Al₅As₂P₂Sb (No. 44)
functional: GFN1-xTB (tight binding)
polycrystalline longitudinal sound velocity: 5.560 km s⁻¹
transverse sound velocity v_t of the polycrystalline aggregate: 2.915 km s⁻¹
θ_D from the mean sound velocity: 346.5 K

Ni₂Co₆Fe (No. 71)
functional: DFT-PBEsol
polycrystalline longitudinal sound velocity: 6.347 km s⁻¹
transverse sound velocity v_t of the polycrystalline aggregate: 3.357 km s⁻¹
θ_D from the mean sound velocity: 510.3 K

Sn4Ge6SiC (Cm)
functional: DFT-PBEsol
polycrystalline longitudinal sound velocity: 4.508 km s⁻¹
transverse sound velocity v_t of the polycrystalline aggregate: 2.559 km s⁻¹
θ_D from the mean sound velocity: 294.5 K

Au₆Pd₅Cr (No. 71)
functional: DFT-PBEsol
remark: not the ground state
polycrystalline longitudinal sound velocity: 3.980 km s⁻¹
transverse sound velocity v_t of the polycrystalline aggregate: 1.760 km s⁻¹
θ_D from the mean sound velocity: 236.3 K

Y2Co2Ga (C2/c)
functional: DFT-PBEsol
polycrystalline longitudinal sound velocity: 4.713 km s⁻¹
transverse sound velocity v_t of the polycrystalline aggregate: 2.389 km s⁻¹
θ_D from the mean sound velocity: 306.2 K

MgYAgAu (I4/mmm)
functional: DFT-PBEsol
polycrystalline longitudinal sound velocity: 3.754 km s⁻¹
transverse sound velocity v_t of the polycrystalline aggregate: 1.894 km s⁻¹
θ_D from the mean sound velocity: 232.4 K

Pd₂Co₅ (No. 12)
functional: DFT-PBEsol
polycrystalline longitudinal sound velocity: 5.795 km s⁻¹
transverse sound velocity v_t of the polycrystalline aggregate: 2.969 km s⁻¹
θ_D from the mean sound velocity: 435.4 K

SnZnRhRu (No. 216)
functional: PET-OMAD-S (machine-learned potential)
polycrystalline longitudinal sound velocity: 5.239 km s⁻¹
transverse sound velocity v_t of the polycrystalline aggregate: 2.796 km s⁻¹
θ_D from the mean sound velocity: 380.0 K

Al₂CuNi (No. 225)
functional: PET-OMat-S (machine-learned potential)
polycrystalline longitudinal sound velocity: 6.070 km s⁻¹
transverse sound velocity v_t of the polycrystalline aggregate: 3.103 km s⁻¹
θ_D from the mean sound velocity: 445.7 K

Si₅GeC₄ (No. 44)
functional: PET-OMat-S (machine-learned potential)
polycrystalline longitudinal sound velocity: 9.661 km s⁻¹
transverse sound velocity v_t of the polycrystalline aggregate: 5.985 km s⁻¹
θ_D from the mean sound velocity: 856.3 K

A15 V₃Si
functional: PET-OMat-S (machine-learned potential)
remark: doubtful: the cell is unstable against strain in DFT
polycrystalline longitudinal sound velocity: 6.802 km s⁻¹
transverse sound velocity v_t of the polycrystalline aggregate: 3.494 km s⁻¹
θ_D from the mean sound velocity: 495.6 K
expt.: longitudinal speed of sound 7.116 km/s (ultrasonic), transverse speed of sound 3.82 km/s (by ultrasound), Debye temperature 420 K (A15, approximate)

Cu₃CaSi₂Ge₂O₁₂ (No. 12)
functional: DFT-PBEsol
polycrystalline longitudinal sound velocity: 8.637 km s⁻¹
transverse sound velocity v_t of the polycrystalline aggregate: 5.021 km s⁻¹
θ_D from the mean sound velocity: 800.1 K